Task: estimate the PET-MAD-S 1.6+D3(BJ) (machine-learned potential) result for γ-TaNO.
Answer: average volume per atom 13.3 Å³ per atom
Experimentally, it has a volume of 13.51 Å³/atom (diffraction).

Task: estimate the DFT (r2SCAN) result for RbY2InS4 in P-6m2 (+2% biaxial strain in the (11-20) plane, other dimensions held).
Answer: lowest optical-branch frequency at the BZ center (negative for an imaginary mode) 27.25 cm-1, mean electronic dielectric constant ε∞ 5.516 and directionally averaged long-wavelength refractive index 2.349

Q: What does DFT (r2SCAN) give for tetragonal MgY₂ScN in P4/mmm?
A: The density of states N(E) averaged over approximately EF ± 0.2 eV is 0.571 states/eV per atom, the Drude plasma energy ħω_p averaged over directions is 2.428 eV, the Drude ħω_p (ab-plane component) is 2.364 eV, the free-carrier plasma energy in the c direction is 2.550 eV, the orientation-averaged ρλ product is 25.26 10⁻¹⁶ Ω m² and the in-plane ρλ product is 25.39 10⁻¹⁶ Ω m².

Q: What does rSCAN give for tetragonal ZnHfN₂ in I4̄2d (remark: doubtful: it includes the strain energy of another functional's geometry)?
A: The ΔE (vs. P3m1 phase) is 98.50 meV/atom.

Q: What does DFT (PBEsol) give for tetragonal BaZnGa₂Mg in I4̄m2 (same cell size and shape as BaZnGa₂Al)?
A: The calculated bandgap energy is 0.00 eV.

Task: estimate the r2SCAN0 result for wurtzite zinc telluride (+0.75% [112̄0] uniaxial strain).
Answer: calculated min. direct gap 3.197 eV
In experiments on ZnTe (P63mc), the band gap is 2.3 eV (nanostructure, micro-photoluminescence of single nanowires at room temperature).

Task: estimate the PET-MAD-S 1.6 (machine-learned potential) result for InAlAsBi in P-4m2.
Answer: heat of formation -0.21 eV/atom

Task: estimate the MACE-MPA-0 (machine-learned potential) result for monoclinic Sn₂Mn₂S₃Te in Pm.
Answer: heat of formation -0.37 eV/atom

Q: What does DFT (PBEsol) give for tetragonal Mg₂GeSiP₄ in I4̄?
A: The bulk modulus B0 is 72 GPa.

Q: What does DFT (r2SCAN) give for beta-Ga2O3 in C2/m?
A: The shortest Ga nearest-neighbour distance is 1.839 Å and the distance from gallium to the furthest atom in its first coordination sphere is 2.077 Å.

Task: estimate the DFT (r2SCAN) result for orthorhombic InGa₂NAs₂ in Imm2.
Answer: lattice parameter a 3.807 Å, length of lattice vector b 3.894 Å, c 16.19 Å, mass density 5.786 g/cc and average nearest-neighbor distance ⟨dNN⟩ 2.282 Å

Q: What does DFT (PBEsol) give for tetragonal BaCa₂Mg in P4/mmm?
A: The bulk modulus B0 is 16 GPa.

Q: What does DFT (PBEsol) give for cubic cobalt distannide (CoSn₂) in Fm3̄m (biaxially strained by -0.5% in the (001) plane)?
A: The lowest optical-branch frequency at the BZ center (negative for an imaginary mode) is 143.6 cm-1.

Task: estimate the PBEsol+DMFT result for tetragonal NbCd₂Ag in P4/mmm.
Answer: largest long-lived d-shell local moment in the paramagnetic state 0.187 μB, largest unscreened (instantaneous) d-shell local moment 1.804 μB and effective mass enhancement 1.135

Task: estimate the HISS result for trigonal In₃N₂P in P3m1.
Answer: average volume per atom 18.0 Å³ per atom

Q: What does BEEF-vdW give for tetragonal CsAgTe in P4/nmm?
A: The heat of formation is -0.64 eV/atom.